Simulation summary

When 2H-CuScO2 [P63/mmc] is calculated with PET-OMAD-S (machine-learned potential) (remark: without LO-TO splitting), the highest phonon wavenumber at q = 0 (without LO–TO splitting) is 738 cm⁻¹.

We ran PBEsol on alpha-LiAlO2 [R-3m, no. 166] (biaxially strained by +0.8% in the (11-20) plane) and found that its atomic volume is 8.2 A^3/atom. In experiments on unstrained LiAlO2 (P41212), the volume is 10.52 Å³/atom (diffraction).

We ran PBEsol on Y2C [R-3m] (+3% uniaxial strain along [0001], other dimensions held) and found that its lowest optical-branch frequency at the BZ center (negative for an imaginary mode) is 133.7 cm⁻¹, its phonon contribution to the basal-plane electrical resistivity at room temperature is 33.25 uOhm cm, its phonon-limited resistivity along the c axis at room temperature is 111.8 uOhm cm, its λep is 0.289 and its electronic mean free path at room temperature is 4.934 nm. Experiment gives unstrained Y2C (R-3m) a resistivity of 217 μΩ cm (polycrystal, 300 K) and a resistivity of 446 μΩ cm (293 K).

We ran mBJ on cubic LiI [Fm-3m, no. 225] (biaxially strained by +1.5% in the (001) plane) and found that its electron effective mass is 0.59 m_0.

We ran non-SCC DFTB (tight binding) on α-quartz SiO2 (at 4 gigapascals) and found that its atomic volume is 11.0 A^3/atom. Measurements on SiO2 (P3221) at ambient pressure find a volume of 12.55 Å³/atom (diffraction).

When rhombohedral HfSeTe [R3m, no. 160] is calculated with PBE+D3(BJ), the volumetric mass density is 7.954 g/cc, the average distance from each atom to its closest neighbor is 2.751 Å, the a-axis lattice constant is 3.735 Å, the lattice parameter c is 19.96 Å and the ⟨d⟩ from the Hf site to its 6 NNs is 2.788 Å.

We ran PBEsol on lonsdaleite Si and found that its atomic volume is 20.1 A^3/atom. In the lab, Si (Fd-3m) shows a volume of 20.02 Å³/atom (298 K, diffraction).

When ScInN2 [P3m1] is calculated with PBEsol (remark: without LO-TO splitting), the highest phonon wavenumber at q = 0 (without LO–TO splitting) is 562 cm⁻¹.

When rhombohedral ordered In0.5Al0.5N [R3m, no. 160] is calculated with PET-OMAD-S (machine-learned potential), the shear modulus (VRH average) is 72.88 GPa, the Young's modulus E in the Hill approximation is 189.6 GPa, the elastic stiffness constant C11 is 265.5 GPa, the elastic stiffness constant C12 is 101.3 GPa, the elastic stiffness constant C13 is 90.09 GPa and the elastic stiffness constant C33 is 338.4 GPa.

We ran AM05+SOC on AlIn3N4 [P-43m] and found that its calculated minimum direct band gap is 0.584 eV.

When cubic Ba2ClF3 [Pn-3m, no. 224] is calculated with LDA, the bulk elastic modulus is 54 GPa.

We ran PBE+D4 on tetragonal MgZn2O3 [I-4m2, no. 119] and found that its atomic volume is 12.2 A^3/atom.

When zinc-blende BP is calculated with WC, the calculated electronic band gap is 1.14 eV. In experiments on it, the band gap is 2.1 eV.

We ran SevenNet-0 (machine-learned potential) on orthorhombic TaWN2 [Imm2, no. 44] and found that its ΔEf is -0.55 eV atom⁻¹.

We ran PBEsol on tetragonal ordered Sc0.5Al0.5N [P4/mmm, no. 123] (+3.6% strain applied along the [110] axis) and found that its electron effective mass is 0.23 m_0.

We ran PBEsol on tetragonal Mo2N [P42/mnm, no. 136] and found that its electronic DOS in a window of about ±0.2 eV centered on the Fermi energy is 0.705 states/eV per atom.

We ran PET-OMAD-S (machine-learned potential) on Hf3MoN4 [P-6m2] and found that its atomic volume is 10.9 A^3/atom.

We ran PBEsol on KCl (at 8 gigapascals) and found that its bulk elastic modulus is 54 GPa. When KCl (sylvite, Fm-3m) at ambient pressure is measured, the bulk modulus is 17 GPa (298 K).

We ran r2SCAN on Hf3ZrN4 [P-6m2] and found that its electronic DOS in a window of about ±0.2 eV centered on the Fermi energy is 0.244 states/eV per atom, its shear modulus (VRH average) is 168.5 GPa, its Young's modulus E in the Hill approximation is 419.1 GPa, its elastic stiffness constant C11 is 539.0 GPa, its elastic stiffness constant C12 is 149.0 GPa and its elastic stiffness constant C13 is 127.0 GPa.

We ran HSE03 on tetragonal BeSnS2 [P-4m2, no. 115] and found that its calculated electronic band gap is 0.00 eV.

We ran PBEsol on MgCdS2 [P3m1] (+3% uniaxial strain along [0001]) (remark: without LO-TO splitting) and found that its highest phonon wavenumber at q = 0 (without LO–TO splitting) is 323 cm⁻¹.

We ran r²SCAN0 on wurtzite CdS [P63mc] and found that its calculated electronic band gap is 3.27 eV. In experiments on it, the band gap is 2.4 eV (bulk).

We ran Stillinger-Weber (force field) on sphalerite (ZnS) (-0.5% strain applied along the [111] axis) and found that its E(ε) − E(0) is 0.103 meV/atom and its uniaxial normal stress (compression negative) is -0.269 GPa.

When hexagonal AlRu [P63/mmc, no. 194] (with the lattice vectors of AlCu) is calculated with PBEsol, the electron-phonon resistivity at 300 K is 9.4 uOhm cm. Experimentally, unstrained AlRu (Pm-3m) has a resistivity of 14.3 μΩ cm (polycrystal, 300 K, van der Pauw).